Computed values

FeGaLa2O6 [P2_1/c] by HSE => optical dielectric constant 4.74, index of refraction (n) 2.18, optical anisotropy Δn 0.033, below-bandgap Fresnel reflectance 0.137, αe 16.0 Å³ per formula unit
Ba2C3Cs2O9 [I2_13] by r²SCAN => optical dielectric constant 2.65, vibrational part of the static dielectric constant 5.21, index of refraction (n) 1.63, optical anisotropy Δn 0.000, below-bandgap Fresnel reflectance 0.057, αe 23.6 Å³ per formula unit
monoclinic strontium orthosilicate by r²SCAN => optical dielectric constant 3.07, vibrational part of the static dielectric constant 9.26, index of refraction (n) 1.75, optical anisotropy Δn 0.028, below-bandgap Fresnel reflectance 0.075, αe 9.54 Å³ per formula unit; vs experiment: refractive index 1.732 (at 589 nm, middle principal value, immersion)
KCuHfS3 [Cmcm] by r²SCAN => optical dielectric constant 6.53, vibrational part of the static dielectric constant 20.9, index of refraction (n) 2.56, optical anisotropy Δn 0.748, below-bandgap Fresnel reflectance 0.191, αe 19.8 Å³ per formula unit
AgF11PdZr2 [C2/m] by HSE => optical dielectric constant 2.38, index of refraction (n) 1.54, optical anisotropy Δn 0.028, below-bandgap Fresnel reflectance 0.046, αe 17.5 Å³ per formula unit
orthorhombic niobium oxyphosphate by r²SCAN (remark: has imaginary modes) => optical dielectric constant 3.84, index of refraction (n) 1.96, optical anisotropy Δn 0.110, below-bandgap Fresnel reflectance 0.105, αe 11.9 Å³ per formula unit, largest ωLO among the polar modes 1238 cm^-1
CeKS4Si [P2_1] by r2SCAN+rVV10 and HSE06 => optical dielectric constant 4.29, vibrational part of the static dielectric constant 6.04, index of refraction (n) 2.07, optical anisotropy Δn 0.251, below-bandgap Fresnel reflectance 0.122, αe 22.0 Å³ per formula unit
MoO4Ta [I4_1md] by HSE => optical dielectric constant 8.24, index of refraction (n) 2.87, optical anisotropy Δn 0.402, below-bandgap Fresnel reflectance 0.234, αe 11.8 Å³ per formula unit
iron(III) tantalate (FeTaO4) [C2/m] by r2SCAN+U and HSE06 => optical dielectric constant 4.47, vibrational part of the static dielectric constant 12.1, index of refraction (n) 2.11, optical anisotropy Δn 0.088, below-bandgap Fresnel reflectance 0.128, αe 9.82 Å³ per formula unit
molybdenum(VI) oxide (MoO3) [Pna2_1] by HSE => optical dielectric constant 4.88, index of refraction (n) 2.21, optical anisotropy Δn 0.415, below-bandgap Fresnel reflectance 0.142, αe 7.31 Å³ per formula unit; vs experiment: MoO3 (Pnma): electronic permittivity 5.7, refractive index 2.3
SrGa3Al9O19 [P63/mmc] by HSE => optical dielectric constant 3.21, index of refraction (n) 1.79, optical anisotropy Δn 0.012, below-bandgap Fresnel reflectance 0.081, αe 30.7 Å³ per formula unit
Hf3Ni4Sb4 [I-42m] by r²SCAN => optical dielectric constant 17.4, vibrational part of the static dielectric constant 3.60, index of refraction (n) 4.18, optical anisotropy Δn 0.042, below-bandgap Fresnel reflectance 0.377, αe 43.9 Å³ per formula unit